Calculated properties

With DFT (LDA), we obtain for ordered Mg₀.₂₅Zn₀.₂₅Hg₀.₅S [Cm] (remark: doubtful: it includes the strain energy of another functional's geometry) a formation energy from the elements of -0.77 eV atom⁻¹.

In the lab, Ag5Sr (hexagonal, P6/mmm) at ambient pressure shows a density of 8.16 g/cm³. With DFT-r2SCAN, we obtain for Ag₅Sr [F4̄3m] (external pressure of 2 GPa) a unit-cell edge length a of 7.870 Å, a D_calc of 8.543 g/cc, a mean distance to the closest neighbouring atom of 2.932 Å, a min. Sr–1NN distance of 3.265 Å, a maximum first-shell bond length around strontium of 3.408 Å and a volume change of -2.643 %.

With PET-OMat-S (machine-learned potential), we obtain for ordered Sc₀.₈₇₅Al₀.₁₂₅N [Cmmm] an average volume per atom of 11.2 A^3/atom.

With HSE12s, we obtain for PtAu3 [Pmm2] a theoretical E_gap of 0.00 eV.

Calculations on ordered CdBeSe₀.₅Te₁.₅ [P3m1] with r²SCAN+rVV10 yield an average volume per atom of 26.8 A^3/atom.

Experimentally, unstrained BeO (wurtzite, P63mc) has a band gap of 10.6 eV. Calculations on wurtzite BeO [P6₃mc] (+2% uniaxial deformation along [11̄00], cell otherwise fixed) with DFT-r2SCAN yield a theoretical E_gap of 8.30 eV.

With DFT (LDA), we obtain for Cd₄KSb₃ [P4/mmm] (remark: without LO-TO splitting) a highest-frequency Γ mode without LO–TO splitting of 155 cm-1.

With DFT-PBEsol, we obtain for ordered Zr₀.₅Ti₀.₅V₂ [F4̄3m] (remark: without LO-TO splitting) a highest-frequency Γ mode without LO–TO splitting of 292 cm-1.

With PET-MAD-S 1.6 (machine-learned potential), we obtain for Sr₂GeN₂F₂ [P3̄m1] an average volume per atom of 18.9 A^3/atom.

With DFT (LDA), we obtain for Au₃AsTe₄ [I4̄2m] (+2.25% equibiaxial strain in (001)) an average DOS within approximately ±0.2 eV of the Fermi level of 0.492 states/eV per atom.

Calculations on LaSrSi₄ [I4̄m2] with PET-MAD-S 1.6 (machine-learned potential) yield a wavenumber of the lowest-lying optical phonon at the Brillouin zone centre (negative if imaginary) of 112.3 cm-1.

Calculations on Na₂KPO₃S [Cm] (-0.5% equibiaxial strain in (001)) with MACE-MPA-0 (machine-learned potential) yield an average volume per atom of 17.1 A^3/atom.

With PET-MAD-S 1.6+D3(BJ) (machine-learned potential), we obtain for ordered Hf₀.₇₅Zr₀.₂₅O₂ [P4̄m2] (-1.5% equibiaxial strain in (100)) an average volume per atom of 10.9 A^3/atom.

With TASK, we obtain for InCuGeS₄ [I4̄] (+2% equibiaxial strain in (100)) a theoretical lowest direct band-gap energy E_dir of 1.947 eV.

Calculations on NbSc₂LiO₆ [R3] (+4.5% equibiaxial strain in (0001)) with DFT-HSE06 (remark: without LO-TO splitting) yield a highest-frequency Γ mode without LO–TO splitting of 715 cm-1.

With DFT-r2SCAN, we obtain for AuLaAs [P3m1] an average volume per atom of 24.0 A^3/atom.